[DSH] triclinic Mg2Hg4Se3S3 (P1): calculated band gap = 1.50 eV
[evGW0@r2SCAN] tetragonal MgCdTe2 (P-4m2), biaxially strained by +2.4% in the (001) plane: calculated band gap = 2.63 eV
[PBEsol+D3] tetragonal InGa4Sb5 (I-4): calculated band gap = 0.00 eV
[HSE06] wurtzite zinc(II) sulfide: calculated band gap = 3.44 eV; vs lab value: band gap 3.91 eV (2H, 2 K, gap at Gamma)
[r²SCAN] monoclinic Ra3Sr3S5O (Cm): calculated band gap = 2.72 eV
[r²SCAN] HfAuCuZn (F-43m): calculated band gap = 0.00 eV
[CAM-B3LYP+SOC] rhombohedral Y2Sc2AlN5 (R3m), ε_[1-100] = +1%, uniaxial: calculated band gap = 3.95 eV
[HSE06] cubic NbIr3 (Pm-3m), ε_[111] = +1%, uniaxial: calculated band gap = 0.00 eV
[HSE06] cubic Ba3SrO4 (Pm-3m): calculated band gap = 3.49 eV
[r²SCAN] monoclinic Mg2CdZnTe4 (Cm): calculated band gap = 1.94 eV
[optB88-vdW] trigonal RuPt3Ni2 (P3m1), in the RuCo3Ni2 lattice: calculated band gap = 0.00 eV
[HSE06] orthorhombic Al6P5As (Pmm2), in the Ga6P5As lattice: calculated band gap = 2.01 eV
[HSE06] rhombohedral barium titanium oxide: calculated band gap = 3.75 eV; vs lab value: BaTiO3 (perovskite, P4mm): band gap 3.22 eV
[evGW0@r2SCAN] monoclinic SrCaPb2TeSeS2 (Pm): calculated band gap = 2.41 eV
[vdW-DF2] monoclinic CsRb5C2O6F2 (Pm): calculated band gap = 3.08 eV
[HSE06] YAu5 (F-43m): calculated band gap = 0.00 eV
[DD-RSH-CAM] rhombohedral Sr2TeBr2 (R-3m): calculated band gap = 4.81 eV
[HSE12] Ba2Ir (P63mc): calculated band gap = 0.00 eV
[DD-RSH-CAM] tetragonal CuInSiTe4 (I-4): calculated band gap = 1.94 eV
[DSH] rhombohedral ZnHfO3 (R3c): calculated band gap = 6.50 eV
[PBEsol] L12 PdCu3 (Pm-3m): calculated band gap = 0.00 eV; vs lab value: PdCu3 (Fm-3m): band gap 0 eV (a metal, no gap)
[HSE06] InGa3AsSb3 (Cm), at 3 GPa: calculated band gap = 0.00 eV
[HSE06+D3(BJ)] alpha-vanadia (Pmmn): calculated band gap = 3.55 eV; vs lab value: optical gap 2.35 eV (layered bulk V2O5, optical measurement from earlier literature)
[r²SCAN] tetragonal PbTe3 (P4/mmm), in the SnTe3 lattice: calculated band gap = 0.00 eV